{"formula": "SnHf5N8", "sg": "R-3m, rhombohedral", "case": "-3% biaxial strain in the (0001) plane, other dimensions held", "xc": "PBE", "mean NN distance [angstrom]": 2.074, "distance from hafnium to the closest atom in its first coordination shell [angstrom]": 2.039, "longest center-to-vertex distance in the Hf coordination polyhedron [angstrom]": 2.161}
{"formula": "Al2InGa3Sb6", "sg": "P31m, trigonal", "case": "-1.2% biaxial strain in the (0001) plane", "xc": "PBEsol", "strain component in the direction normal to (0001) [%]": 0.536}
{"formula": "YInGeMoS8", "sg": "I-4m2", "xc": "PET-MAD-S 1.6 (machine-learned potential)", "E_f [eV per atom]": -0.75}
{"formula": "K3BaSe2Br", "sg": "P4/mmm", "xc": "LDA", "electron effective mass m* [mₑ]": 0.31}
{"formula": "Co2VO5", "sg": "Cmc21", "xc": "PBE+U", "lattice parameter a [angstrom]": 3.588, "unit cell dimension b [angstrom]": 10.19, "c-axis length [angstrom]": 10.11}
{"formula": "LiFe6P4", "sg": "P-6m2, hexagonal", "xc": "r2SCAN", "remark": "doubtful", "E_f [eV per atom]": -0.38}
{"formula": "GeSi3", "sg": "Cm", "case": "-1.5% uniaxial strain along [100]", "xc": "Tersoff (force field)", "elastic strain energy [meV/atom]": 2.058, "σ_uniaxial (tensile > 0) [GPa]": -2.115}
{"formula": "KLaHf2O6", "sg": "P4/mmm, tetragonal", "xc": "SevenNet-l3i5 (machine-learned potential)", "remark": "without LO-TO splitting", "ω_max(Γ) [cm^-1]": 749}
{"formula": "In4PAs2Sb", "sg": "Amm2, orthorhombic", "xc": "GFN1-xTB (tight binding)", "highest Γ-point phonon frequency of the simulation cell [cm^-1]": 324.8, "energy relative to the ordered Pmm2 structure [meV/atom]": 5.946}
{"formula": "InN", "sg": "P-6m2", "case": "started as WC type", "xc": "r2SCAN+D3(BJ)", "remark": "doubtful: it includes the strain energy of another functional's geometry", "E_f [eV per atom]": 0.43, "experimental value": "InN (wurtzite, P63mc): formation enthalpy -19.3 kJ/mol"}
{"formula": "Ir", "case": "at 20 GPa", "xc": "r2SCAN", "lattice parameter a [angstrom]": 3.793, "calculated density [g/cm^3]": 23.40, "mean NN distance [angstrom]": 2.682, "distance from iridium to the closest atom in its first coordination shell [angstrom]": 2.682, "longest center-to-vertex distance in the Ir coordination polyhedron [angstrom]": 2.682, "volumetric strain [%]": -4.577, "experimental value": "Ir (Fm-3m) at ambient pressure: a = 3.84 Å, density 22.4 g/cm³ (298 K, rounded value)"}
{"formula": "In2AlSb3", "sg": "I-4m2, tetragonal", "xc": "PBEsol", "remark": "without LO-TO splitting", "ω_max(Γ) [cm^-1]": 304}
{"formula": "Bi2Se", "sg": "I4_1/amd, tetragonal", "case": "+1% uniaxial strain along [001]", "xc": "PBEsol", "calculated VBM–CBM gap [eV]": 0.00}
{"formula": "MnFe2Pd", "sg": "P-6m2", "xc": "MACE-MPA-0 (machine-learned potential)", "C44 [GPa]": 36.46, "Poisson's ratio (Hill)": 0.335, "speed of sound (longitudinal, polycrystalline) [km/s]": 4.617, "polycrystalline shear wave velocity [km/s]": 2.299, "θD from elastic constants [K]": 331.0}
{"formula": "Ti3Si3N8", "sg": "P-6", "xc": "r2SCAN", "electron effective mass m* [mₑ]": 1.18}
{"formula": "In4AlP5", "sg": "Imm2", "case": "-2.4% biaxial strain in the (100) plane, other dimensions held", "xc": "PBE", "calculated lowest direct band-gap energy E_dir [eV]": 1.094, "experimental value": "Al0.2In0.8P (P63mc): band gap 1.8 eV (nanostructure, 300 K, broad cathodoluminescence peak assigned to the shell)"}
{"formula": "LaBi2O4Cl", "sg": "P4/mmm, tetragonal", "case": "+2.25% shear strain between [110] and [001]", "xc": "PET-OMat-S (machine-learned potential)", "elastic strain energy [meV/atom]": 0.145, "shear stress τ [GPa]": 0.121}
{"formula": "AlSb", "sg": "F-43m", "xc": "MACE-MPA-0+D3(BJ) (machine-learned potential)", "G_VRH [GPa]": 25.43, "isotropic Young's modulus in the Voigt–Reuss–Hill (VRH) scheme [GPa]": 67.09, "C11 [GPa]": 83.92, "C12 [GPa]": 50.66, "C44 [GPa]": 33.82, "Poisson's ratio (Hill)": 0.319, "experimental value": "shear modulus 31.9 GPa, Young's modulus 79.4 GPa (zincblende, isotropic polycrystal average), C11 89.4 GPa (cubic ZnS structure), C12 44.27 GPa (single crystal, 300 K), C44 40.8 GPa, Poisson's ratio 0.26 (polycrystal, 298 K)"}
{"formula": "Ba2ZrPbO6", "sg": "P4/mmm, tetragonal", "case": "at 2.5 GPa", "xc": "PBEsol", "lattice parameter a [angstrom]": 4.218, "c-axis length [angstrom]": 8.392, "calculated density [g/cm^3]": 7.441, "mean NN distance [angstrom]": 2.263, "average distance from the Zr site to its 6 nearest neighbors [angstrom]": 2.090}
{"formula": "Cd3F2Br4", "sg": "I4/mmm, tetragonal", "case": "+1.6% biaxial strain in the (001) plane", "xc": "HSE06@PBE", "calculated lowest direct band-gap energy E_dir [eV]": 2.886}
{"formula": "B31 NiSi", "case": "+2% biaxial strain in the (001) plane, other dimensions held", "xc": "rev-vdW-DF2", "average DOS within approximately ±0.2 eV of the Fermi level [states/eV per atom]": 0.265}
{"formula": "Zr3VC4", "sg": "Pm-3m, cubic", "xc": "SevenNet-0 (machine-learned potential)", "mean atomic volume [Å³/atom]": 12.3}
{"formula": "GeSi2O6", "sg": "C2", "case": "+1% biaxial strain in the (001) plane", "xc": "CHGNet 0.3.0+D3(BJ) (machine-learned potential)", "mean atomic volume [Å³/atom]": 13.3}
{"formula": "K2TaSbO6", "sg": "P4/mmm, tetragonal", "xc": "SevenNet-l3i5 (machine-learned potential)", "B0 [GPa]": 161}